Computed values

At the vdW-DF-C09 level, TaMo3S8 (space group Imm2) shows an electronic DOS in a window of about ±0.4 eV centered on the Fermi energy of 0.230 states/eV per atom.
At the SevenNet-0 (machine-learned potential) level, ordered ZnSn0.5Ge0.5O3 (space group R3, rhombohedral) shows a VRH shear modulus G of 74.88 GPa, an E_VRH of 197.7 GPa, an elastic modulus C11 of 312.9 GPa, an elastic modulus C12 of 153.6 GPa, an elastic modulus C13 of 118.6 GPa and an elastic modulus C33 of 257.5 GPa.
At the LAK level, B6N3AsP2 (space group P31m, trigonal) shows a calculated bandgap of 0.65 eV.
According to DFT (PBEsol), RuCuAl (space group Fmmm, orthorhombic) (+1.6% uniaxial strain along [001]) has a volume per atom of 13.3 Å^3/atom.
According to DFT-LDA, ordered Ga0.5Al0.5As0.25Sb0.75 (space group R3m, rhombohedral) has an effective mass of electrons of 0.09 mₑ.
According to PBE+D4, ordered InP0.5As0.5 (space group P-4m2, tetragonal) has an elastic modulus C44 of 37.11 GPa, a Poisson's ratio (Hill) of 0.297, an empirical Vickers hardness estimate of 4.222 GPa, a longitudinal wave velocity of the polycrystalline aggregate of 4.330 km s⁻¹, a S-wave velocity of the polycrystalline material of 2.326 km s⁻¹ and a Θ_D (elastic) of 257.9 K.
At the DFT (PBEsol) level, orthorhombic perovskite SRO (-1.2% biaxial strain in the (100) plane) shows a volume per atom of 11.8 Å^3/atom. In experiments on unstrained SrRuO3 (Pnma), the volume is 12.08 Å³/atom (diffraction).
At the DFT (PBE) level, W2VCrN4 (space group Pmm2, orthorhombic) (+1% uniaxial strain along [100]) shows an electronic DOS in a window of about ±0.4 eV centered on the Fermi energy of 0.553 states/eV per atom, an elastic strain energy of 1.421 meV atom⁻¹ and a uniaxial stress (+ tensile, − compressive) of 4.801 GPa.